compound & symmetry & method & formation energy [eV atom⁻¹] & experimental value \\
\hline
tungstenite (WS₂) & P6₃/mmc, hexagonal & r2SCAN+D4 & -0.92 & formation enthalpy = -259.4 kJ/mol (thermochemical tables) \\